Crystal & Space group & Case & Method & Calculated band gap [eV] & lab value \\
\hline
GeSSe & #9 & - & optB88-vdW & 1.72 & - \\
(1 0 0)-oriented O3SnZn surface & #12 & 18.9 Å film & PBE & 0.58 & bulk O3SnZn (R-3): band gap = 3.7 eV (powder, optical absorption) \\